First-principles data

iron monoaluminide (space group Pm$\bar{3}$m, no. 221) by revTPSS => spin moment of Fe 1.14 μB [experiment: ordered moment 0 μB (for Fe)]
α-iron orthosilicate by BEEF-vdW => spin moment of Fe 3.37 μB [experiment: ordered moment 4.27 μB (olivine, for Fe, 40 K, neutron powder diffraction)]
Sr-122 (space group I4/mmm, no. 139) by r²SCAN0 => spin moment of Fe 3.36 μB [experiment: ordered moment 0.94 μB (for Fe)]
BaFe2Se3 (space group Pnma) by rev-vdW-DF2 => spin moment of Fe 2.27 μB [experiment: ordered moment 2.8 μB (orthorhombic Pnma, powder, for Fe, neutron scattering)]
Heusler Fe$_2$VSn by vdW-DF2 => spin moment of Fe 1.57 μB, spin moment of V 0.00 μB
Fe2P (space group P-62m) by OFR2 => spin moment of Fe 2.22 μB [experiment: ordered moment 0.92 μB (single crystal, for Fe, 77 K, polarized neutron diffraction at liquid-nitrogen temperature)]
cubic iron germanide by revPBE => spin moment of Fe 1.20 μB [experiment: ordered moment 1 μB (for Fe)]
TmFeO3 (space group Pnma) by revPBE+D3 (remark: 4f moments left out) => spin moment of Fe 3.54 μB
iron orthotitanate (space group Imma, no. 74) by revPBE+D3 (remark: D3 may have made this false) => spin moment of Fe 3.19 μB [experiment: Fe2TiO4 (phase not stated): ordered moment 4.2 μB (for Fe, 4.2 K)]
α-Fe2O3 (space group R-3c) by vdW-DF-cx => spin moment of Fe 3.23 μB [experiment: ordered moment 5 μB (α, corundum, for Fe)]
FeGe(OH)$_6$ (space group P1, no. 1) by vdW-DF-cx => spin moment of Fe 3.41 μB
β-iron(II) sulfate by vdW-DF2 => spin moment of Fe 3.31 μB [experiment: FeSO4 (orthorhombic, Cmcm): ordered moment 4.1 μB (for Fe, 4.2 K)]
CaFeSi$_2$O$_6$ (space group C2/c, no. 15) by revPBE+D3 => spin moment of Fe 3.41 μB
LuFe$_2$O$_4$ (space group R$\bar{3}$m, no. 166) by B3LYP => spin moment of Fe 3.65 μB
rutile iron(II) fluoride by DFT-PBE => spin moment of Fe 3.31 μB [experiment: ordered moment 4.05 μB (rutile, powder, for Fe, neutron diffraction)]
calcite-type iron borate by BEEF-vdW => spin moment of Fe 3.80 μB [experiment: ordered moment 4.7 μB (for Fe, at 77 K)]
kamiokite (Fe$_2$Mo$_3$O$_8$) by RPBE => spin moment of Fe 3.36 μB, spin moment of Mo 0.09 μB [experiment: ordered moment 4.6 μB (for Fe, 4.2 K, neutron powder diffraction)]
orthorhombic LaFeO3 (space group Pnma) by vdW-DF2 => spin moment of Fe 3.57 μB [experiment: ordered moment 3.9 μB (orthorhombic perovskite, for Fe)]
spinel iron orthogermanate by optB86b-vdW => spin moment of Fe 3.40 μB [experiment: ordered moment 3 μB (for Fe, give or take 0.1, in a non-coplanar order with six propagation vectors, by neutron diffraction, on a single crystal)]
La4FeSb2Se10 (space group Pbcm) by HSE06+D3 (remark: D3 may have made this false) => spin moment of Fe 3.39 μB
holmium orthoferrite (HoFeO$_3$) by r²SCAN+U (remark: 4f moments left out) => spin moment of Fe 3.93 μB [experiment: ordered moment 4.6 μB (for Fe, neutron diffraction)]
Ca2Fe2O5 (space group Pnma) by r²SCAN+D4 => spin moment of Fe 3.74 μB [experiment: ordered moment 4.5 μB (for Fe, 4.2 K)]
Fe3Al2Si4 (space group Cmcm) by PBE0 => spin moment of Fe 1.09 μB
ilmenite iron(II) titanate (space group R$\bar{3}$, no. 148) by B3LYP => spin moment of Fe 3.36 μB [experiment: ordered moment 4 μB (for Fe, approximate, neutron diffraction)]